r2SCAN+U run on V₃Fe₅O₁₂ [P2₁] finished: computed minimum vertical gap between the valence and conduction bands = 0.98 eV
r²SCAN run on V₂RuO₆ [P2₁] finished: net spin moment = 0.00 μ_B/atom
r²SCAN run on V2As [Pmmn] finished: density ρ = 6.77 g cm⁻³, energy relative to competing phases = 0 meV per atom, crystal binding energy relative to isolated atoms = 4.64 eV/atom, DOS at EF = 0.50 per eV per atom [observed: V2As (phase not stated): density 6.39 g/cm³]
PBE run on double perovskite strontium yttrium niobate finished: net spin moment = 0.00 μ_B/atom
r²SCAN run on Cr₂S [Fm3̄m] finished: maximum local moment m_max = 3.50 μB, magnetic polarization J = 0.00 T, abs(P(EF)) = 0.0 %, energy gain of the FM state over the most stable alternative spin configuration = -349 meV per magnetic atom
PBE run on AlB₃O₆ (aluminum metaborate) [I4₁md] finished: density ρ = 0.67 g cm⁻³, energy relative to competing phases = 147 meV per atom, crystal binding energy relative to isolated atoms = 6.49 eV/atom
r²SCAN run on Li₃TaO₄ (lithium orthotantalate) [I4̄2m] finished: enthalpy of formation = -2.65 eV/atom
r2SCAN+D4 run on YbOBr (ytterbium oxybromide) [Pmmn] (remark: the magnetic order is undecided) finished: maximum local moment m_max = 0.91 μB, magnetic polarization J = 0.17 T, energy gain of the FM state over the most stable alternative spin configuration = 0.0 meV per magnetic atom
r²SCAN run on SrO [Cm] finished: net spin moment = 0.00 μ_B/atom
PBE run on NaAuSe2 [P21/c] finished: enthalpy of formation = -0.52 eV/atom
HSE06 run on Hf₂ON₂ [Pbcn] finished: computed minimum vertical gap between the valence and conduction bands = 3.04 eV
r2SCAN+rVV10 run on LaAuSe2 [Pa-3] finished: net spin moment = 0.00 μ_B/atom
r²SCAN run on TaON (tantalum oxynitride) [P4/nmm] finished: computed minimum vertical gap between the valence and conduction bands = 1.13 eV [observed: TaON (C2/m): smallest direct gap 2.59 eV (powder, optical)]
HSE06 run on Cs4SnTe2Se [Cm] finished: computed bandgap energy = 2.57 eV
HSE06 run on TlPbLuF6 [P-6] finished: V/N = 15.0 Å3/atom
r²SCAN run on B₂O₃ (boron oxide) [Fdd2] finished: density ρ = 2.15 g cm⁻³, energy relative to competing phases = 36 meV per atom, crystal binding energy relative to isolated atoms = 6.69 eV/atom [observed: B2O3 (amorphous): density 1.844 g/cm³ (298 K, glass, 18-25 C); B2O3 (phase not stated): cohesive energy 754.43 kcal/mol (single crystal, atomization enthalpy at 298.15 K)]